{"formula": "ScY2InO6", "sg": "R3", "xc": "DFT (PBEsol)", "formation energy [eV atom⁻¹]": -3.14}
{"formula": "Fe2Co3PtNi6", "sg": "Pm", "xc": "SevenNet-0 (machine-learned potential)", "formation energy [eV atom⁻¹]": -0.01}
{"formula": "In1 Sb1 Se1 Te2", "case": "ultrathin sheet", "xc": "MACE-MPA-0 (machine-learned potential)", "remark": "without LO-TO splitting", "maximum zone-center phonon frequency (no LO-TO splitting) [cm-1]": 165}
{"formula": "alpha-GeTe", "sg": "R3m", "case": "-1.2% uniaxial strain along [0001]", "xc": "RPBE", "remark": "without LO-TO splitting", "maximum zone-center phonon frequency (no LO-TO splitting) [cm-1]": 144, "experiment": "unstrained GeTe (R3m): highest zone-centre phonon = 123 cm⁻¹ (Raman)"}
{"formula": "yttrium orthoniobate (YNbO4)", "sg": "P21/c", "xc": "DFT (PBEsol)", "reciprocal of the direction-averaged inverse hole effective mass [m_0]": 4.285}
{"formula": "Hf2ZrVO8 (hafnium zirconium vanadium oxide)", "sg": "Cmmm", "xc": "DFT (PBEsol)", "atomic volume [A^3/atom]": 11.8}
{"formula": "CdCoV2O7", "sg": "Ima2", "xc": "PBE+U", "length of lattice vector a [Å]": 6.970, "cell length b [Å]": 9.936, "length of lattice vector c [Å]": 7.310}
{"formula": "NiHgF3 (nickel mercury fluoride)", "sg": "Pm-3m", "case": "nonmagnetic calculation", "xc": "DFT (PBE)", "electronic density of states near the Fermi level (within about 0.4 eV) [states/eV per atom]": 0.745}
{"formula": "Zn8S5Se3", "sg": "P3m1", "xc": "Stillinger-Weber (force field)", "c44 [GPa]": 28.06, "ν_VRH": 0.339, "aggregate compressional wave velocity VP [km s⁻¹]": 5.225, "transverse sound velocity vt of the polycrystalline aggregate [km s⁻¹]": 2.580, "Debye temperature ΘD from the average sound velocity [K]": 312.7}
{"formula": "FeCoSi4 (iron cobalt silicide)", "sg": "R-3m", "xc": "r2SCAN meta-GGA", "atomic volume [A^3/atom]": 12.6}
{"formula": "TiNb3Ru4", "sg": "P4/mmm", "case": "-3.6% biaxial strain in the (001) plane, other dimensions held", "xc": "DFT (PBE)", "electronic density of states near the Fermi level (within about 0.2 eV) [states/eV per atom]": 1.072, "energy relative to the unstrained structure [meV atom⁻¹]": 70.58, "mean biaxial stress (tension positive) [GPa]": -20.73}
{"formula": "cubic lead(II) titanate", "xc": "DFT (PBE)", "atomic volume [A^3/atom]": 12.5, "experiment": "PbTiO3 (P4mm): volume = 12.68 Å³/atom (298 K, diffraction)"}
{"formula": "W2MoS6 (tungsten molybdenum sulfide)", "sg": "Cm", "xc": "GFN1-xTB (tight binding)", "remark": "doubtful", "me* [m_0]": 0.76}
{"formula": "TaVO4 (tantalum vanadium oxide)", "sg": "Cmmm", "case": "ferromagnetic", "xc": "DFT (PBE)", "formation energy [eV atom⁻¹]": -2.58}
{"formula": "TiWO5 (titanium tungsten oxide)", "sg": "I4mm", "case": "at a pressure of 16 GPa", "xc": "B3LYP", "theoretical smallest valence-to-conduction band gap at the same k-point [eV]": 2.530}
{"formula": "Pb3 Se1 Te4 Zn2", "sg": "C2/m", "case": "+1.6% strain along [100], no Poisson relaxation", "xc": "DFT (PBEsol)", "energy relative to the unstrained structure [meV atom⁻¹]": 0.558, "tension-positive uniaxial stress [GPa]": 0.365}
{"formula": "B1 C2 N1", "sg": "Pmm2", "case": "(100)-plane biaxial strain: -1.5%", "xc": "DFT (PBE)", "lowest Γ-point phonon frequency excluding acoustic modes (imaginary reported as negative) [cm-1]": 704.9, "mean electronic dielectric constant ε∞": 5.678}
{"formula": "SnMoS4 (tin molybdenum sulfide)", "sg": "P-6m2", "case": "(0001)-plane biaxial strain: -0.75%", "xc": "PBE+D3(BJ)", "strain along the (0001) plane normal [%]": 0.273}
{"formula": "Li7NbAs4 (lithium niobium arsenide)", "sg": "C2/c", "xc": "DFT-LDA", "me* [m_0]": 0.92}
{"formula": "HfOsSi", "sg": "P-62m", "case": "+1.2% uniaxial strain along [11-20]", "xc": "DFT (PBEsol)", "atomic volume [A^3/atom]": 15.5}
{"formula": "MnCoNi2 intermetallic", "sg": "Pmmm", "case": "-2.4% strain along [100], no Poisson relaxation", "xc": "DFT (PBEsol)", "electronic density of states near the Fermi level (within about 0.4 eV) [states/eV per atom]": 1.288, "largest on-site spin moment [Bohr magnetons]": 2.729, "energy relative to the unstrained structure [meV atom⁻¹]": 7.724, "tension-positive uniaxial stress [GPa]": -9.781}
{"formula": "spinel trigermanium tetranitride", "xc": "DFT-LDA", "theoretical smallest valence-to-conduction band gap at the same k-point [eV]": 1.926}
{"formula": "2H-zinc monoselenide", "xc": "rSCAN", "remark": "doubtful: it includes the strain energy of another functional's geometry", "ΔE relative to the ZB phase [meV atom⁻¹]": 4.88}
{"formula": "CaPbAl4S8", "sg": "P422", "xc": "PET-MAD-S 1.6 (machine-learned potential)", "c44 [GPa]": 23.70, "ν_VRH": 0.254, "aggregate compressional wave velocity VP [km s⁻¹]": 4.860, "transverse sound velocity vt of the polycrystalline aggregate [km s⁻¹]": 2.791, "Debye temperature ΘD from the average sound velocity [K]": 326.1}
{"formula": "cubic strontium titanium trioxide", "case": "(001)-plane biaxial strain: +2%", "xc": "r2SCAN meta-GGA", "atomic volume [A^3/atom]": 12.3, "experiment": "unstrained SrTiO3 (Pm-3m): volume = 11.85 Å³/atom (diffraction)"}
{"formula": "HfZrTi2O8", "sg": "Pm", "case": "+1% uniaxial strain along [001]", "xc": "DFT (PBEsol)", "theoretical smallest valence-to-conduction band gap at the same k-point [eV]": 3.421}
{"formula": "Mn2PdAg3O6 (manganese palladium silver oxide)", "sg": "C2/m", "xc": "r2SCAN meta-GGA", "magnetic moment per atom [μ_B/atom]": 0.00}
{"formula": "elemental manganese (Mn)", "sg": "Im-3m", "xc": "PET-OMat-S (machine-learned potential)", "remark": "not the ground state", "c11 [GPa]": 108.6, "c12 [GPa]": 113.9, "c44 [GPa]": 109.9}
{"formula": "Al1 B3 N4", "sg": "P-43m", "case": "+1.5% [111] uniaxial strain", "xc": "GFN1-xTB (tight binding)", "energy relative to the unstrained structure [meV atom⁻¹]": 2.523, "tension-positive uniaxial stress [GPa]": 7.422}
{"formula": "As4 La4 O1 Zn1", "sg": "P-43m", "case": "(001)-plane biaxial strain: +3%", "xc": "SevenNet-l3i5+D3(BJ) (machine-learned potential)", "atomic volume [A^3/atom]": 25.5}
{"formula": "wurtzite AlP", "sg": "P63mc", "xc": "BLYP", "theoretical bandgap [eV]": 2.20, "experiment": "AlP (zincblende, F-43m): band gap = 2.42 eV (300 K, indirect)"}
{"formula": "titanium orthosilicate (TiSiO4)", "sg": "I41md", "xc": "SevenNet-l3i5 (machine-learned potential)", "lowest Γ-point phonon frequency excluding acoustic modes (imaginary reported as negative) [cm-1]": 122.4}